Computed values

sphalerite-type cadmium telluride (+2.4% equibiaxial strain in (001)) was studied in PBE, where its volume equals 36.8 Å³/atom. When unstrained CdTe (F-43m) is measured, the volume is 34.01 Å³/atom (diffraction). Within r²SCAN, Co3Al (No. 187) (remark: doubtful: it includes the strain energy of another functional's geometry) is found to have a formation energy of -0.07 eV/atom. ZnMgSe2 (No. 186) (+3.6% equibiaxial strain in (0001)) was studied in HSE06@PBE, where its calculated smallest direct gap equals 2.043 eV. Within PBEsol, BiTlCs2Cl6 (No. 225) is found to have a volume of 36.1 Å³/atom. ScInN2 (No. 122) was studied in PET-MAD-S 1.6 (machine-learned potential) (remark: without LO-TO splitting), where its highest zone-center phonon equals 597 cm-1. Within PBE, PtPd2NiSi4 (Pm) is found to have a lattice constant a of 5.544 Å, a lattice constant b of 3.485 Å, a lattice constant c of 5.986 Å, a density of 8.314 g/cm³, a mean distance to the nearest neighbour of 2.396 Å and a β of the conventional cell of 90.28 °. ReMoS3Se (No. 156) (+3% uniaxial deformation along [1-100], cell otherwise fixed) was studied in rev-vdW-DF2, where its density of states within about 0.2 eV of the Fermi level equals 0.492 states/eV per atom. Within PBE, Ti3NiCu2S8 (No. 166) (+1.6% equibiaxial strain in (0001)) is found to have a strain normal to the (0001) plane of -1.301 %. Within LDA, hexagonal NiSe (P63/mmc) (+1% biaxial strain in the (11-20) plane) is found to have a density of states within about 0.2 eV of the Fermi level of 0.598 states/eV per atom, an energy relative to the unstrained cell of 1.363 meV/atom and a mean in-plane stress, positive in tension of 1.635 GPa. Within PBEsol, LiAsSe2 (No. 9) is found to have a volume of 20.7 Å³/atom. In experiments on it, the volume is 21.74 Å³/atom (100 K, diffraction). cubic copper(I) sulfide was studied in r²SCAN, where its calculated band gap equals 0.00 eV. Experimentally, Cu2S (phase not stated) has a band gap of 1.2 eV. Within r²SCAN, Li2PNO2 (Cmc21) (+2% biaxial strain in the (010) plane) is found to have a static dielectric constant of 6.6. manganese selenide (No. 194) was studied in AM05 (remark: not the ground state), where its calculated band gap equals 0.00 eV. Experiment gives MnSe (NaCl type, Fm-3m) a band gap of 2.5 eV. Within MS2, PtSb4 (Ccce) (on the lattice of PtPb4) is found to have a density of states within about 0.2 eV of the Fermi level of 0.597 states/eV per atom. AlGa3Sb2As2 (No. 8) was studied in r²SCAN (remark: doubtful: it includes the strain energy of another functional's geometry), where its formation energy equals -0.32 eV/atom. AlTa2TiC2 (No. 156) was studied in PBEsol, where its density of states within about 0.4 eV of the Fermi level equals 0.332 states/eV per atom. Bi2RbKF8 (No. 10) was studied in SevenNet-0+D3(BJ) (machine-learned potential), where its lowest optical phonon at the zone centre (negative if imaginary) equals 28.54 cm⁻¹. Within PBEsol, Sb2FeAlO6 (C2/m) is found to have a volume of 11.0 Å³/atom. A two-dimensional crystal of Bi4Se3Te3 (cell parameters taken from Bi4S3Te3) was studied in HSE06, where its calculated smallest direct gap equals 1.844 eV. Cu3In2AlO6 (P-3m1) (+1% biaxial strain in the (10-10) plane) was studied in SevenNet-l3i5 (machine-learned potential), where its energy relative to the unstrained cell equals 2.186 meV/atom and its mean in-plane stress, positive in tension equals 2.714 GPa. Within PBEsol, SiSn (No. 156) (-1% equibiaxial strain in (11-20)) is found to have a strain normal to the (11-20) plane of 0.875 %. rutile SnO2 (P42/mnm) was studied in PBE, where its volume equals 12.8 Å³/atom. In the lab, it shows a volume of 11.97 Å³/atom (diffraction). Co2Ni (P4/nmm) was studied in EAM (force field), where its bulk modulus equals 178 GPa. BiSn2Br (No. 38) (P = 1.5 GPa) was studied in r²SCAN, where its density of states within about 0.2 eV of the Fermi level equals 0.404 states/eV per atom and its mean Fermi velocity equals 6.821 10⁵ m/s. Within LDA, BeCdSSe (No. 25) (remark: doubtful: it includes the strain energy of another functional's geometry) is found to have a formation energy of -0.71 eV/atom. Within WC, CuAl (No. 129) is found to have a density of states within about 0.2 eV of the Fermi level of 0.242 states/eV per atom and an energy relative to the CsCl type structure of 25.43 meV/atom. Within PET-OMat-S (machine-learned potential), NbSiC2 (No. 156) (-0.8% equibiaxial strain in (0001)) is found to have an energy relative to the unstrained cell of 1.652 meV/atom and a mean in-plane stress, positive in tension of -2.724 GPa. A two-dimensional crystal of copper(II) fluoride (under an in-plane biaxial strain of +2.4%) was studied in PBE, where its ionization potential equals 7.51 eV. A two-dimensional crystal of Sn2Ge2SSe3 (under an in-plane biaxial strain of +1%) was studied in HSEsol (remark: doubtful), where its electron affinity equals 3.17 eV. GeSiO4 (No. 65) was studied in HSE03, where its calculated band gap equals 4.82 eV. MoWSe4 (No. 187) was studied in LDA, where its calculated band gap equals 0.83 eV. When Mo0.5W0.5Se2 (monolayer, P63/mmc) is measured, the optical gap is 1.65 eV (monolayer, 12 K, photoluminescence). InCuAg2 (No. 119) was studied in PBEsol, where its volume equals 16.4 Å³/atom.